DFT results

According to optB88-vdW, Ti5TlS8 (space group C2/m) (under biaxial strain of +1.2% in the (001) plane) has a calculated band gap of 0.0 eV.
At the PET-OMat-S (machine-learned potential) level, PdAg3Cu2Sn2 (space group Pm) shows a shear modulus (Hill average) of 25.81 GPa and a Young's modulus (Hill average) of 70.88 GPa.
At the MACE-MPA-0 (machine-learned potential) level, HfGeO4 (space group I-4m2) shows an elastic constant C44 of 55.32 GPa, a Poisson's ratio (Hill average) of 0.334, a longitudinal speed of sound in a polycrystal of 6.033 km/s, a transverse speed of sound in a polycrystal of 3.012 km/s and an elastic Debye temperature of 432.2 K.
According to r²SCAN, Ba2TiPbO6 (space group Amm2) (+1.5% biaxial strain in the (001) plane) has a lattice constant a of 8.281 Å, a lattice constant b of 6.040 Å, a lattice constant c of 5.952 Å, a density of 6.980 g/cm³, a mean distance to the nearest neighbour of 2.135 Å and a shortest distance from Ba to its first shell of neighbours of 2.810 Å.
According to PBE, TaPb2YO6 (space group P4/mmm) has a lowest optical phonon at the zone centre (negative if imaginary) of -247.8 cm⁻¹.
At the PBEsol level, rock-salt ZrN (space group Fm-3m) (at 7.5 GPa) shows a volume of 11 Å³/atom. Measurements on ZrN (Fm-3m) at ambient pressure find a volume of 11.99 Å³/atom (diffraction).
At the MACE-MPA-0 (machine-learned potential) level, Cu7Ag2NiPt2 (space group Pmm2) shows a volume of 14 Å³/atom.
According to PBE, Al3BiLa2S9 (space group Cmmm) (at 6 gigapascals) has a calculated band gap of 0.0 eV.
According to PBEsol, MoCo6Si6 (space group P6/mmm) has an energy of formation of -0.6 eV/atom.
According to PBEsol, Pb3Hf2SnO9 (space group P4mm) has a volume of 14 Å³/atom.
At the rev-vdW-DF2 level, Nb5P6 (space group P63/mcm) shows a calculated band gap of 0.0 eV.
At the PBEsol level, SnHfPb2O6 (space group P4/mmm) (at 5 gigapascals) shows a mean electron mass of 0.27 m_e.
At the LDA (VWN) level, tetragonal WSi2 (-1% uniaxial deformation along [001]) shows a density of states within about 0.2 eV of the Fermi level of 0.081 states/eV per atom.
At the r²SCAN level, SnGaMn6 (space group P-6m2) shows a net moment of 1.6 μB/atom.
According to MACE-MPA-0 (machine-learned potential), LiCuHgI4 (space group P222) has a shear modulus (Hill average) of 5.46 GPa and a Young's modulus (Hill average) of 14.45 GPa.
At the LDA level, NiFeB2 (space group Amm2) (+1.2% uniaxial deformation along [010]) shows a volume of 8 Å³/atom.